Calculated properties

* YPaO$_{4}$ (yttrium protactinium oxide) (space group I4$_{1}$/amd, no. 141): hybrid DFT (HSE06) theoretical minimum direct band gap 4.75 eV
* YBiO$_{2}$Cl$_{2}$ (space group P4mm, no. 99): hybrid DFT (HSE06) theoretical minimum direct band gap 4.05 eV
* CsYBe$_{4}$N$_{4}$ (cesium yttrium beryllium nitride) (space group P4/nbm, no. 125): hybrid DFT (HSE06) theoretical minimum direct band gap 2.54 eV
* HgGa2SeS3 (space group P2): hybrid DFT (HSE06) theoretical minimum direct band gap 2.27 eV
* PbHg$_{2}$F$_{6}$ (lead mercury fluoride) (space group Immm, no. 71): hybrid DFT (HSE06) theoretical minimum direct band gap 4.04 eV
* GeNF (space group R$\bar{3}$m, no. 166): hybrid DFT (HSE06) theoretical minimum direct band gap 4.98 eV
* Tl2TeI6 (space group P21/c): hybrid DFT (HSE06) theoretical minimum direct band gap 2.16 eV; vs observed: optical gap 1.47 eV (optical)
* CuI (copper iodide) (space group F$\bar{4}$3m, no. 216): hybrid DFT (HSE06) theoretical minimum direct band gap 2.79 eV; vs observed: CuI (sphalerite, F-43m): band gap 2.95 eV (298 K, direct)
* CuAlTe$_{2}$ (copper aluminum telluride) (space group P$\bar{4}$m2, no. 115): hybrid DFT (HSE06) theoretical minimum direct band gap 1.64 eV; vs observed: CuAlTe2 (I-42d): band gap 2.06 eV (approximate)
* ScAl$_{2}$BC$_{3}$ (space group P6$_{3}$/mmc, no. 194): hybrid DFT (HSE06) theoretical minimum direct band gap 2.42 eV
* KLiZnO$_{2}$ (potassium lithium zinc oxide) (space group C2/m, no. 12): HSE06+D3 theoretical minimum direct band gap 4.09 eV, ρ 3.74 g/cm3, decomposition energy ΔE$_{d}$ (compound minus competing phases) 65 meV/atom
* spinel MgSc$_{2}$Se$_{4}$ (space group Fd$\bar{3}$m, no. 227): hybrid DFT (HSE06) theoretical minimum direct band gap 2.02 eV; vs observed: optical gap 2.3 eV (a weak edge, below a stronger one near 2.8 eV, at 295 K, from a Tauc plot of absorption, on a powder)
* AuOF (space group R$\bar{3}$, no. 148): hybrid DFT (HSE06) theoretical minimum direct band gap 3.29 eV
* Li$_{2}$BaO$_{2}$ (lithium barium oxide) (space group Pnma, no. 62): DFT (r2SCAN) theoretical minimum direct band gap 3.86 eV